SCAN gives the (11$\bar{2}$0) facet of AgAlSe$_{2}$ (silver aluminum selenide) (space group R$\bar{3}$m) (3.7 Å thick) (remark: doubtful: it includes the strain energy of another functional's geometry) a surface energy per unit area of 0.13 J m-2.
hybrid DFT (HSE06) gives the In$_{4}$AlP$_{2}$Sb$_{3}$ (100) surface (space group C2) (9.7 Å thick) an ionisation energy of 4.55 eV.
DFT (r2SCAN) predicts that the Co$_{4}$PtNi (11$\bar{2}$0) surface (space group P6/mmm) (4.0 Å thick) has a net spin moment of 1.53 μB/atom.
HISS+SOC gives a (111) film of Cu2P (about 12 Å thick, with Pd for the outermost Cu) a D(E) averaged from about 0.2 eV below to about 0.2 eV above E$_{F}$ of 0.386 states/eV per atom.
DFT (PBEsol) predicts that Ge substituting for Si in Fe2Si (space group P-3m1) (1 in 12) has a D(E) averaged from about 0.4 eV below to about 0.4 eV above E$_{F}$ of 0.685 states/eV per atom, a spin polarization near E$_{F}$ of 21.67 %, a net spin magnetic moment per cell of 24.08 μB and a largest local magnetic moment (spin contribution) of 2.559 μB.
DFT (r2SCAN) predicts that the (101) surface of Sc3Cu2Al (space group P4/mmm) (6.1 Å film) has a mean NN distance of 2.669 angstrom, a slab thickness d between the centres of the outermost atoms of 4.900 angstrom and a separation of the closest pair of atoms of 2.597 angstrom.
DFT (r2SCAN) predicts that the (100) surface of Ca2ZnNAs (space group P21/m) (12.7 Å film) has an ionisation energy of 2.40 eV.
r²SCAN+D3(BJ) gives neutral v$_{Hf}$ (next to 5 Bi, 3 Hf and 1 Ti) in Hf$_{3}$TiBi$_{4}$ (space group Pmmn) (32-site supercell) a mean outward displacement of first-shell atoms from the defect site of -0.091 angstrom and a largest displacement of a host atom of 0.339 angstrom.
mBEEF predicts that Pt$_{2}$Si (diplatinum silicide) (space group I4/mmm) has a V/N of 14.9 Å³/atom. When Pt2Si (I4/mmm) is measured, the volume is 15.49 Å³/atom (diffraction).
mTASK predicts that the (110) surface of YAgCuIn (space group F-43m) (4.8 Å film) has a WF of 2.98 eV.
PET-MAD-S 1.6 (machine-learned potential) predicts that Sr$_{3}$SiCl$_{2}$ (space group Immm) has a ΔH$_{f}$ of -1.65 eV atom⁻¹.
r²SCAN+D3(BJ) predicts that neutral Br$_{i}$ in NbCl$_{3}$Br (space group C2/m) (30-site supercell) has a net spin magnetic moment per cell of 1 μB and a largest local magnetic moment (spin contribution) of 0.387 μB.
DFT (PBEsol) predicts that the (101) surface of Zr2TiZn3 (space group P4/mmm) (9.2 Å film) has a D(E) averaged from about 0.2 eV below to about 0.2 eV above E$_{F}$ of 1.070 states/eV per atom.
GW (G0W0@HSE06) gives Na$_{3}$LiC$_{2}$O$_{6}$ (space group P$\bar{6}$m2) a calculated band gap E$_{g}$ of 6.43 eV.
hybrid DFT (HSE06) gives Cd substituting for Pd (site 4 of 4) in Pd9ZnBi2 (space group P4/mmm) (11.1% Cd) a D(E) averaged from about 0.4 eV below to about 0.4 eV above E$_{F}$ of 0.369 states/eV per atom.
DFT-LDA gives Mn$_{P}$ (site 2 of 2) in CdP$_{2}$ (cadmium diphosphide) (space group Pna2$_{1}$) (1 in every 16 substituted) a calculated energy gap between occupied and unoccupied states of 0.104 eV.